[r²SCAN] Ni6SnSb (nickel tin antimonide) in P-6m2, 1 + 1 superlattice: heat of formation = -0.13 eV/atom
[r²SCAN] CuAu-type copper indium sulfide: a-axis length = 3.932 Å, length of lattice vector c = 5.488 Å, ρ_calc = 4.745 g/cm3, mean nearest-neighbour (NN) spacing = 2.357 Å, mean nearest-neighbour (NN) distance of sulfur for a coordination number of 4 = 2.401 Å [experiment: a = 3.932, c = 5.498 Å (single crystal, single-crystal X-ray diffraction); CuInS2 (chalcopyrite, I-42d): density = 4.75 g/cm³]
[GGA-PBEsol] Ti4SnSb in P-3m1, 2 + 2 superlattice: DOS near EF (about ±0.4 eV) = 1.039 states/eV per atom
[SOGGA] VMoB3 (vanadium molybdenum boride) in Amm2, 1 + 1 superlattice: volume = 8.7 Å³ per atom
[BEEF-vdW] Ba2MgS2Se2Sr in Pm, 3 + 3 superlattice: hole effective mass mh* harmonically averaged over directions = 0.653 mₑ
[HSE06] Rb2CaMgSb2 (rubidium calcium magnesium antimonide) in P-4m2: volume = 37.5 Å³ per atom
[BEEF-vdW] CeSeBr in P4/nmm: DOS near EF (about ±0.4 eV) = 1.568 states/eV per atom, spin polarisation in the vicinity of the Fermi level = 97.27 %, maximum spin magnetic moment on a single atom = 0.998 μ_B
[r2SCAN+D3(BJ)] AgAuF4 in Pmmn, 2 + 2 superlattice: DOS near EF (about ±0.4 eV) = 0.429 states/eV per atom
[ωB97X] TiSiO4 in I41/amd: calculated energy gap = 9.57 eV
[LDA] Ni2AlB2 (nickel aluminum boride) in Cmmm: calculated energy gap = 0.00 eV
[r²SCAN] AlAsPTl in Pmm2: heat of formation = -0.24 eV/atom
[r²SCAN] W2Co5Ir5 intermetallic in Pmma, 2 + 2 superlattice: DOS near EF (about ±0.4 eV) = 0.864 states/eV per atom, spin polarisation in the vicinity of the Fermi level = -25.72 %, maximum spin magnetic moment on a single atom = 1.596 μ_B
[LDA] boron monoselenide (BSe), 2D form, two layers, parallel, Se over B: ionization potential = 5.57 eV
[GGA-PBEsol] Co3Al intermetallic in Fm-3m: net magnetic moment μ = 0.99 Bohr magnetons per atom
[r²SCAN] Rh2Cu3Ni3 intermetallic in Pmmm, 1 + 1 superlattice: DOS near EF (about ±0.4 eV) = 1.108 states/eV per atom, spin polarisation in the vicinity of the Fermi level = -36.37 %, maximum spin magnetic moment on a single atom = 0.668 μ_B
[r²SCAN] Y4PdPtAl2 in Pmm2, 1 + 1 superlattice: volume = 23.6 Å³ per atom
[GGA-PBEsol] La2NiCuAs2 in P-6m2: DOS near EF (about ±0.4 eV) = 0.652 states/eV per atom, G_VRH = 49.51 GPa, Hill-averaged Young's modulus = 127.6 GPa, C11 = 183.4 GPa, C12 = 85.98 GPa, C13 = 60.94 GPa
[PET-OMat-S (machine-learned potential)] Cu3Ni3C2 in R-3, 2 + 2 superlattice: volume = 10.4 Å³ per atom
[HISS] GeNiSi in P4/nmm, 1 + 1 superlattice: volume = 13.8 Å³ per atom
[r2SCAN+D3(BJ)] MgCdScN (magnesium cadmium scandium nitride) in P2/c, 2 + 2 superlattice: calculated energy gap = 0.00 eV
[r2SCAN+D3(BJ)] HNbS2 in R3m: volume = 15.0 Å³ per atom
[SevenNet-0 (machine-learned potential)] Co2PtAl3 intermetallic in P4/mmm (remark: doubtful: it relaxed to a cell whose proportions differ from the given one's by over 8%): heat of formation = -0.76 eV/atom
[HSE06] Mo2FeCoIr4 intermetallic in Pmmm, 2 + 2 superlattice: heat of formation = 0.09 eV/atom
[mBEEF] Fe3Pd4Ni intermetallic in I4/mmm: DOS near EF (about ±0.4 eV) = 0.624 states/eV per atom, spin polarisation in the vicinity of the Fermi level = -57.35 %, maximum spin magnetic moment on a single atom = 3.393 μ_B